Calculated properties

crystal, space group, system, method, remark, result, observed
WRu₃O₈ (tungsten ruthenium oxide), "Immm, No. 71", -, r²SCAN, -, volume 10.7 Å³/atom, -
Co2AgAl, Fmmm, -, EAM (force field), -, highest zone-centre vibration of the computed cell 315.3 cm⁻¹, -
VTa₄NbC₆ (vanadium tantalum niobium carbide), "P3̄m1, No. 164", -, WC, -, density of states within about 0.4 eV of the Fermi level 0.377 states/eV per atom, -
CS₂ (carbon disulphide), "Cmce, No. 64", at 3 GPa, PET-OMAD-S+D3(BJ) (machine-learned potential), doubtful: it relaxed to a cell whose proportions differ from the given one's by over 8%; without LO-TO splitting, highest zone-center phonon frequency 1554 cm-1, CS2 (Cmce) at ambient pressure: highest zone-centre phonon = 1530 cm⁻¹ (ATR infrared)
LaNbAl4, F-43m, -, rSCAN, -, volume 19.2 Å³/atom, -
Sc₃In₃SnGe₂Al₃, "P1̄, No. 2", -, r²SCAN, -, formation energy -0.34 eV/atom, -
SrCu₃O₄ (strontium copper oxide), "Cmmm, No. 65", uniaxially strained by -1.5% along [010], r²SCAN, -, "largest spin moment on one atom 0.571 μB; energy relative to the unstrained cell 2.698 meV/atom; uniaxial stress, positive in tension -4.329 GPa", -
fluorite-type nickel disilicide, -, -1.5% (110) biaxial strain, HSE, -, lowest optical phonon at the zone centre (negative if imaginary) 307.2 cm⁻¹, -
Th₂N₂Se, "P3̄m1, No. 164", uniaxially strained by +1% along [11̄00], r²SCAN, without LO-TO splitting, highest zone-center phonon frequency 492 cm-1, -
NaAgO₂ (sodium silver oxide), "C2/m, No. 12", -, GGA-PBEsol, -, volume 13.0 Å³/atom, -
WAs₂ (tungsten diarsenide), "C2/m, No. 12", +2.4% (010) biaxial strain, HSE, -, volume 17.2 Å³/atom, -
Pt₂Cu₂AsPS₄, "Cm, No. 8", -, PET-MAD-S 1.6 (machine-learned potential), -, bulk modulus 109 GPa, -